compound & symmetry & system & method & result & experiment \\
\hline
Li$_{2}$ThCl$_{6}$ & P$\bar{3}$1m, trigonal & - & r2SCAN+rVV10 & density ρ 3.57 g/cm3; energy relative to the most stable decomposition products 37 meV atom⁻¹; cohesive energy per atom 4.29 eV/atom & - \\
BaAg$_{2}$Zn & P4mm, tetragonal & - & DFT (r2SCAN) & E$_{form}$ -0.09 eV/atom & - \\
ordered K$_{0.5}$Na$_{0.5}$OCN & R3m, rhombohedral & - & DFT (r2SCAN) & E$_{form}$ -1.04 eV/atom & - \\
Ca$_{2}$MgMoO$_{6}$ & P2$_{1}$/c, monoclinic & - & r2SCAN+U & calculated band gap 2.99 eV & - \\
NaB$_{2}$N$_{2}$ & Pmc2$_{1}$, orthorhombic & - & r2SCAN+rVV10 & E$_{form}$ -1.04 eV/atom & - \\
Na$_{2}$C$_{2}$O$_{4}$ & Fddd, orthorhombic & - & DFT (r2SCAN) & mean atomic volume 12.0 Å³ per atom & Na2C2O4 (P21/c): volume 11.92 Å³/atom (295 K, diffraction) \\
Nb$_{4}$Mo$_{3}$Pd & Im$\bar{3}$m, cubic & - & r2SCAN+rVV10 & density ρ 9.65 g/cm3; energy relative to the most stable decomposition products 51 meV atom⁻¹; cohesive energy per atom 6.33 eV/atom; density of states at the Fermi level 0.79 per eV per atom & - \\
YScSe$_{2}$ & P6$_{3}$/mmc, hexagonal & - & DFT (r2SCAN) & E$_{form}$ -1.88 eV/atom & - \\
SrTe$_{2}$O$_{6}$ & Ima2, orthorhombic & - & DFT (r2SCAN) & calculated band gap 2.25 eV & - \\
HfGeO$_{4}$ & I4$_{1}$/a, tetragonal & - & r2SCAN+rVV10 & magnetic moment 0.00 μB per atom & - \\
BaSr2 & Immm & - & DFT (r2SCAN) & mean atomic volume 60.0 Å³ per atom & - \\
ferroelectric LiNbO$_{3}$ & - & - & a calculation of effective masses (r2SCAN on PBE0's structure, without spin-orbit coupling) & electron effective mass in the lightest direction 1.28 m_0; electron effective mass in the heaviest direction 2.06 m_0; electron effective mass for density of states calculations 9.19 m_0; splitting between the lowest and next conduction bands at the conduction band minimum 0.54 eV; minimum CB to CB+1 separation ΔE$_{min}$ around the CBM 0.00 eV; avg. m$_{h}$* 3.76 m_0 & - \\
CsHgAs & P6$_{3}$/mmc, hexagonal & - & HSE06 with spin-orbit coupling & calculated band gap 0.19 eV & - \\
BaMgH$_{2}$F$_{2}$ & Cmc2$_{1}$, orthorhombic & - & r2SCAN+rVV10 & calculated minimum vertical gap between the valence and conduction bands 4.65 eV & - \\
MgHgO2 & R-3m & temperature: 300, bands: hse06, doping: 19 & r2SCAN's bands fitted to HSE06's (with spin-orbit coupling) & band gap (+) or band overlap (−) of the band structure used, in HSE06 with SOC 3.17 eV & - \\
Cs$_{2}$RbLuF$_{6}$ & Fm$\bar{3}$m, cubic & - & DFT (r2SCAN) & density ρ 4.84 g/cm3; energy relative to the most stable decomposition products 7 meV atom⁻¹; cohesive energy per atom 4.73 eV/atom & - \\
Zr$_{3}$Re$_{3}$SiP$_{2}$ & P$\bar{6}$2m, hexagonal & - & DFT-PBEsol & magnetic moment 0.00 μB per atom & - \\
La$_{3}$Y$_{4}$Pd$_{2}$Ag$_{3}$ & P4/mmm, tetragonal & no spin & DFT (r2SCAN) & density ρ 7.06 g/cm3; cohesive energy per atom 4.19 eV/atom & - \\
CaTe & Pm$\bar{3}$m, cubic & - & r2SCAN+rVV10 & density ρ 4.70 g/cm3; energy relative to the most stable decomposition products 348 meV atom⁻¹; cohesive energy per atom 3.94 eV/atom & CaTe (B1, Fm-3m): density 4.33 g/cm³; CaTe (Fm-3m): cohesive energy 662 kJ/mol, or 3.43 eV per atom (heats of formation) \\
RbNaSiO3 & Aea2 & - & DFT (r2SCAN) & total (electronic + ionic) dielectric constant 6.5 & - \\
berlinite-type GaPO$_{4}$ & - & - & DFT (r2SCAN) & density ρ 3.55 g/cm3; energy relative to the most stable decomposition products -60 meV atom⁻¹; cohesive energy per atom 5.24 eV/atom & density 3.57 g/cm³ (α-quartz homeotype, single crystal, 298 K) \\
CaNi$_{2}$P$_{2}$ & I4/mmm, tetragonal & - & DFT-PBEsol & magnetic moment 0.00 μB per atom & - \\
Li$_{2}$NiO$_{3}$ & C2/m, monoclinic & - & r2SCAN+U & density ρ 4.24 g/cm3 & - \\
zincblende CuBr & - & - & r2SCAN, with polar phonons by Feynman's polaron & electron large-polaron effective mass 0.215 m_0; effective mass of the large hole polaron 1.826 m_0 & - \\